First-principles data

| crystal | space group | system | theory | remark | result | measured |
|---|---|---|---|---|---|---|
| ordered BiSbSe0.5Te2.5(010) slab | Cm | 4.3 Å slab | DFT (PBEsol) | - | mean NN distance 2.766 angstrom; film thickness (nucleus to nucleus) 4.964 angstrom; closest atom–atom distance 2.635 angstrom | - |
| CaKCO3F(11-20) slab | P-6m2 | 7.7 Å slab | WC | - | electron affinity 1.2 eV | - |
| rock salt NaBr(110) slab | - | 16.7 Å slab | DFT (PBEsol) | - | computed bandgap 3.6 eV | bulk NaBr (Fm-3m): band gap 7.1 eV |
| ordered CrBr0.5Cl2.5 | - | two-dimensional structure | DFT (PBE) | - | net magnetic moment μ 0.8 μB per atom | - |
| Hf2S | P6_3/mmc | Cl-for-S substitution (ClS), 1 in every 8 substituted | DFT (PBE) | - | D(E) averaged from about 0.4 eV below to about 0.4 eV above EF 0.500 states/eV per atom | - |
| Ti4HgPbC2 | P-6m2 | Ge substituting for Pb, 1 in 4 | DFT (PBEsol) | - | D(E) averaged from about 0.4 eV below to about 0.4 eV above EF 0.493 states/eV per atom | - |
| Co2YB2(101) slab | I4/mmm | 6.6 Å slab | DFT (PBE) | - | D(E) averaged from about 0.2 eV below to about 0.2 eV above EF 0.485 states/eV per atom | - |
| A-type Sc2O3(0001) slab | - | 16.6 Å slab | DFT (PBEsol) | - | electron affinity 3.2 eV | - |
| ordered GaP0.4As0.6 | R3m | - | DFT (PBEsol) | - | formation energy from the elements -0.3 eV per atom | - |
| ordered Sn0.875Si0.125 | I-42m | - | DFT (PBE) | - | computed bandgap 0.0 eV | - |
| In3PAsSb | Imm2 | (100) surface, 8.7 Å film | r2SCAN meta-GGA | - | ionization potential 4.9 eV | - |
| GaInS3 | Cm | - | DFT (PBE) | - | a-axis lattice constant 12.96 angstrom; unit-cell edge length b 3.848 angstrom; unit-cell parameter c 5.609 angstrom; density 3.695 g/cm³; mean NN distance 2.328 angstrom; angle β between the conventional lattice vectors a and c 115.6 ° | - |
| AlAu2Mn(110) slab | Fm-3m | 6.8 Å slab | DFT (PBE) | - | D(E) averaged from about 0.2 eV below to about 0.2 eV above EF 0.492 states/eV per atom; spin polarisation of the electronic states near the Fermi level -17.15 %; maximum local spin moment 4.082 Bohr magnetons | - |
| AlAgS2 | P3m1 | Sc-for-Al substitution (ScAl), 1 in every 9 substituted | DFT (PBEsol) | - | a-axis lattice constant 3.527 angstrom; unit-cell parameter c 6.722 angstrom; average distance from the dopant site to its 6 nearest neighbors 2.552 angstrom; change in average atomic volume 1.315 % | - |
| rutile HfO2 | P42/mnm | (001) surface, 11.2 Å film | DFT (PBEsol) | - | mean NN distance 2.001 angstrom; film thickness (nucleus to nucleus) 9.601 angstrom; closest atom–atom distance 1.928 angstrom | - |
| AgCuIn4 | I422 | Ni substituting for Ag, 1 in 4 | r2SCAN meta-GGA | doubtful: it includes the strain energy of another functional's geometry | energy of substitution -0.4 eV | - |
| B20 GaPt | - | neutral missing Ga atom (VGa), 32-atom supercell, Ga-rich conditions | r2SCAN meta-GGA | doubtful: it includes the strain energy of another functional's geometry | defect formation enthalpy ΔHf 2.2 eV | - |
| Ga4AlAs5 | Imm2 | (100) surface, 4.0 Å film | HSE06@PBE | - | computed minimum direct band gap 2.350 eV | Al0.2Ga0.8As (alloy, F-43m): band gap 1.76 eV (film, low temperature, -400 mV bias, photocurrent onset) |
| chalcopyrite AgInSe2 | I-42d | - | DFT (PBEsol) | doubtful: it includes the strain energy of another functional's geometry | formation energy from the elements -0.4 eV per atom | formation enthalpy -241.8 kJ/mol |
| ullmannite-type PdSbS(001) slab | - | 12.5 Å slab | DFT (PBEsol) | - | electron affinity 4.8 eV | - |
| FeSe | P4/nmm | two-dimensional structure, 2L | DFT-LDA | doubtful | D(E) averaged from about 0.2 eV below to about 0.2 eV above EF 0.732 states/eV per atom | - |
| Nb2VTaO10 | P1 | - | HSE03 | doubtful: it includes the strain energy of another functional's geometry | TaNbO5–VNbO5 mixing energy (Cm endmembers as reference) 21.53 meV atom⁻¹ | - |
| ordered Ta0.5Nb0.5P(010) slab | Pc | 14.1 Å slab | DFT (PBE) | doubtful: the gap is so narrow that the bands may be crossed or inverted | computed minimum direct band gap 0.166 eV | - |
| Ga4AsN3 | P-43m | Si substituting for Ga, 1 in 16 | DFT (PBEsol) | - | energy of substitution -1.0 eV | - |
| TiSe2 | - | two-dimensional structure, in-plane strain εxx = εyy = +3% | WC | - | work function Φ 5.4 eV | - |
| rock salt YN | - | - | GLLB-SC | - | computed bandgap 1.6 eV | band gap 1.5 eV |
| CaAg | Cmcm | (010) surface, 11.4 Å film | DFT-LDA | doubtful | γ_surf 0.8 J/m^2 | - |
| wurtzite MgO(10-10) slab | - | 8.6 Å slab | HSE06 hybrid DFT | - | ionization potential 6.6 eV | MgO (Fm-3m): ionisation energy 6.7 eV (MIES) |
| In3Al2P3As2 | R3m | - | PET-MAD-S 1.6 (machine-learned potential) | - | formation energy from the elements -0.5 eV per atom | - |
| ZnSiO3 | C2/m | - | DFT (PBE) | - | a-axis lattice constant 12.29 angstrom; unit-cell edge length b 2.851 angstrom; unit-cell parameter c 5.816 angstrom; density 4.792 g/cm³; mean NN distance 1.775 angstrom; angle β between the conventional lattice vectors a and c 105.8 ° | ZnSiO3 (ilmenite, R-3): density 5.253 g/cm³ (X-ray density, powder X-ray diffraction) |
| NiFeMn2(110) slab | P4/mmm | 8.0 Å slab | r2SCAN meta-GGA | - | net magnetic moment μ 2.7 μB per atom | - |
| reidite (ZrSiO4) | I4_1/a | (001) face, 7.8 Å slab | PET-OMAD-S (machine-learned potential) | - | γ_surf 1.0 J/m^2 | - |